First-principles data

- Si5GeN8 (Pm), C substituting for N (site 2 of 8), 1 in 16: DFT-PBE lattice constant a 7.812 Å, lattice constant b 2.960 Å, lattice constant c 7.832 Å, mean distance from the doped site to its 3 nearest neighbours 1.831 Å, change in volume per atom 1.446 %
- monoclinic HfSn$_3$S$_8$ (P2/m): PBE+D3(BJ) lattice constant a 6.353 Å, lattice constant b 3.644 Å, lattice constant c 11.61 Å, β of the conventional cell 90.80 °
- monoclinic Ge$_3$C (P2/m), P substituting for C, 25% P doping: DFT (r2SCAN) lattice constant a 6.044 Å, lattice constant b 3.739 Å, lattice constant c 6.616 Å, mean distance from the doped site to its nearest neighbour 1.837 Å, change in volume per atom 6.545 %
- Rb2Pd3Se4 (Fddd): DFT (r2SCAN) lattice constant a 6.403 Å, lattice constant b 11.17 Å, lattice constant c 27.59 Å, density 5.425 g/cm³, mean distance to the nearest neighbour 2.737 Å, shortest distance between two atoms 2.467 Å [experiment: a = 11.075, b = 27.094, c = 6.355 Å (orthorhombic Fddd, layered kagome, powder XRD, on the paper's own axes)]